Compound	Symmetry	System	Theory	Result	expt.
CrRu<sub>2</sub>Zn	Fm-3m	pressure: 10 GPa	r2SCAN	lattice constant a 5.840 Å; density 10.65 g/cm³; mean distance to the nearest neighbour 2.529 Å; mean distance from the Cr site to its 8 nearest neighbours 2.529 Å	-
CoPdNi<sub>4</sub>	Cmmm	(001) biaxial strain, ε = +1.5%	r2SCAN	lattice constant a 3.637 Å; lattice constant b 10.82 Å; lattice constant c 3.503 Å; density 9.638 g/cm³; mean distance to the nearest neighbour 2.468 Å; shortest distance from Co to its first shell of neighbours 2.525 Å	-
TlSe-type InGaTe2	I4/mcm	-2% biaxial strain in the (110) plane	r2SCAN	lattice constant a 8.520 Å; lattice constant c 6.649 Å; density 6.056 g/cm³; mean distance to the nearest neighbour 2.811 Å; shortest distance from In to its first shell of neighbours 3.325 Å; longest distance from In to its first shell of neighbours 3.603 Å	-
TlPdF<sub>3</sub>	Pm-3m	-	r2SCAN	lattice constant a 4.273 Å; density 7.826 g/cm³; mean distance to the nearest neighbour 2.314 Å; mean distance from Tl to its 12 nearest neighbours 3.022 Å	a = 4.301 Å, density 7.67 g/cm³ (perovskite, X-ray)
Ta2WMo2	I4mm	-	r2SCAN	lattice constant a 3.201 Å; lattice constant c 16.08 Å; density 14.87 g/cm³; mean distance to the nearest neighbour 2.747 Å	-
diindium sulfide (In<sub>2</sub>S)	Cmcm	(001) biaxial strain, ε = -3%	r2SCAN	lattice constant a 3.837 Å; lattice constant b 12.23 Å; lattice constant c 5.995 Å; density 6.178 g/cm³; mean distance to the nearest neighbour 2.693 Å; shortest distance from S to its first shell of neighbours 2.661 Å	unstrained In2S (phase not stated): density 5.87 g/cm³
MnNi	Pmmn	-	PBEsol	lattice constant a 2.443 Å; lattice constant b 3.898 Å; lattice constant c 4.314 Å; density 9.187 g/cm³; mean distance to the nearest neighbour 2.411 Å; mean distance from Ni to its 12 nearest neighbours 2.439 Å	-
Ti<sub>2</sub>CoGa<sub>3</sub>	P4/mmm	-	r2SCAN	lattice constant a 2.842 Å; lattice constant c 10.55 Å; density 7.087 g/cm³; mean distance to the nearest neighbour 2.619 Å; mean distance from Ga to its 4 nearest neighbours 2.578 Å	-
Al<sub>5</sub>P<sub>2</sub>As<sub>3</sub>	I-4m2	-	r2SCAN	lattice constant a 3.960 Å; lattice constant c 27.95 Å; density 3.194 g/cm³; mean distance to the nearest neighbour 2.418 Å; shortest distance from Al to its first shell of neighbours 2.391 Å; longest distance from Al to its first shell of neighbours 2.447 Å	-
NbNiSn	F-43m	pressure: 1.5 GPa	r2SCAN	lattice constant a 5.955 Å; density 8.504 g/cm³; mean distance to the nearest neighbour 2.578 Å; shortest distance from Sn to its first shell of neighbours 2.578 Å; longest distance from Sn to its first shell of neighbours 2.578 Å; change in volume -0.946 %	-
rubidium bisulfide (RbHS)	P2<sub>1</sub>/m	(010) biaxial strain, ε = -1.5%	r2SCAN	lattice constant a 4.518 Å; lattice constant b 5.211 Å; lattice constant c 6.795 Å; density 2.511 g/cm³; mean distance to the nearest neighbour 1.918 Å; shortest distance from S to its first shell of neighbours 1.344 Å	-
hexagonal-diamond Ge	P63/mmc	+1.6% biaxial strain in the (0001) plane	r2SCAN	lattice constant a 4.059 Å; lattice constant c 6.569 Å; density 5.147 g/cm³; mean distance to the nearest neighbour 2.473 Å; shortest distance from Ge to its first shell of neighbours 2.473 Å; longest distance from Ge to its first shell of neighbours 2.480 Å	Ge (P63/mmc): a = 3.986, c = 6.577 Å (nanostructure, synchrotron X-ray diffraction); unstrained Ge (fcc, Fd-3m): density 5.32 g/cm³ (293 K)
ScZrTaO<sub>6</sub>	P4<sub>2</sub>nm	(001) biaxial strain, ε = +2.4%	HSE06	lattice constant a 4.907 Å; lattice constant c 9.372 Å; density 6.081 g/cm³; mean distance to the nearest neighbour 2.021 Å; shortest distance from Zr to its first shell of neighbours 2.086 Å; longest distance from Zr to its first shell of neighbours 2.143 Å	-
BaMgTe2	Cm	-	r2SCAN	lattice constant a 7.791 Å; lattice constant b 4.500 Å; lattice constant c 8.218 Å; density 5.064 g/cm³; mean distance to the nearest neighbour 3.147 Å; mean distance from Te to its 3 nearest neighbours 3.052 Å	-
W2Al	I4/mcm	-	r2SCAN	lattice constant a 6.062 Å; lattice constant c 4.984 Å; density 14.31 g/cm³; mean distance to the nearest neighbour 2.569 Å; mean distance from Al to its 10 nearest neighbours 2.584 Å	-
Y<sub>2</sub>LuAlS<sub>6</sub>	R3	-	r2SCAN	lattice constant a 6.663 Å; lattice constant c 17.62 Å; density 4.206 g/cm³; mean distance to the nearest neighbour 2.523 Å	-